Calculated properties

Calculations on ZnSiN2 [R-3m] (-3% biaxial strain in the (0001) plane) with SevenNet-l3i5 (machine-learned potential) yield a volume of 8.5 Å³/atom.

With AM05, we obtain for Zr3Ag [Pm-3m] a volume of 20.6 Å³/atom. As measured, Zr3Ag (P4/mmm) has a volume of 20.78 Å³/atom (diffraction).

Calculations on CdSiBi2 [P3m1] with GGA-PBEsol yield a volume of 33.4 Å³/atom.

With GGA-PBE, we obtain for Hf2ZrSnO8 [Pmm2] a volume of 11.5 Å³/atom.

With PBE+D3(BJ), we obtain for Ca3AsSb [Pm-3m] (-2.4% uniaxial strain along [110]) a volume of 31.4 Å³/atom.

Calculations on CdSnSb2 [I-42d] (-0.75% biaxial strain in the (001) plane) with optB88-vdW yield a volume of 36.6 Å³/atom.

With PBE+D4, we obtain for CdZnO2 [R3m] (+1% biaxial strain in the (11-20) plane) a volume of 14.4 Å³/atom.

Calculations on Ru5Co3Al8 [Pmmm] with SCAN yield a volume of 12.4 Å³/atom.